{"compound": "HfTi5C3", "space_group": "C2/m", "method": "r2SCAN, from the optical spectrum", "Drude plasma frequency [eV]": 3.37}
{"compound": "Sc2SiTe (10-14) surface", "space_group": "R-3m", "method": "DFT-r2SCAN", "E_surf [J/m^2]": 0.7}
{"compound": "SrNb2O6", "space_group": "P21/c", "method": "DFT-HSE06", "calculated electronic band gap [eV]": 4.5, "measured": "band gap = 4.18 eV (powder, UV-vis diffuse reflectance absorption edge)"}
{"compound": "Zr4AgIn3 (101) surface", "space_group": "I4/mmm", "method": "DFT-r2SCAN", "E_vac − EF [eV]": 3.6}
{"compound": "δ′-Ti2N", "method": "DFT-r2SCAN", "average interband ε2 from 800 to 2500 nm": 35.5, "average C_abs/V of a small sphere in water (λ = 700–1350 nm) [μm² per μm³]": 4.7, "average C_abs/V of a small sphere in water (λ = 400–700 nm) [μm² per μm³]": 16.0}
{"compound": "LiVP2O7", "space_group": "P21", "method": "r2SCAN+rVV10", "shear modulus μ [GPa]": 50, "tensile modulus [GPa]": 120}
{"compound": "HoGa", "space_group": "Cmcm", "system": "gap: HSE06, wavelength: 300, period: 100, width: 30, height: 150", "method": "Meep, on r2SCAN", "polarization contrast ratio of the wire grid at a wavelength of 300 nm [dB]": 27.1, "transmittance of the wire-grid polarizer at 300 nm [%]": 56}
{"compound": "merenskyite (PdTe2)", "method": "r2SCAN+rVV10", "formation energy from the elements [eV atom⁻¹]": -0.3, "measured": "formation enthalpy = -75.75 kJ/mol (298.15 K, solution calorimetry)"}
{"compound": "NaCd4As3", "space_group": "R-3m", "method": "DFT-r2SCAN", "magnetization M [μ_B/atom]": 0.0}
{"compound": "Mn3FeGe2", "space_group": "Ibam", "method": "r2SCAN+rVV10", "cell volume per atom [A^3/atom]": 14}
{"compound": "CuIn2PS2", "space_group": "I-4m2", "system": "temperature: 300", "method": "Boltzmann equation in the hybrid HSE06", "HSE06-BTE ⟨κl⟩ at room temperature [W/m-K]": 8.39, "LTC in the most thermally resistive direction at room temperature from the phonon Boltzmann equation at the HSE06 level [W/m-K]": 7.30, "anisotropy factor κ_lat(max)/κ_lat(min) at room temperature from the BTE with the HSE06 hybrid functional": 1.22, "HSE06-BTE average phonon linewidth normalized by frequency at room temperature [%]": 2.32, "ratio of coherences' conductivity κC to total lattice thermal conductivity at room temperature (Boltzmann equation, HSE06) [%]": 1.13}
{"compound": "PbMn4O8", "space_group": "C2/m", "method": "r2SCAN+U", "magnetization M [μ_B/atom]": 1.0}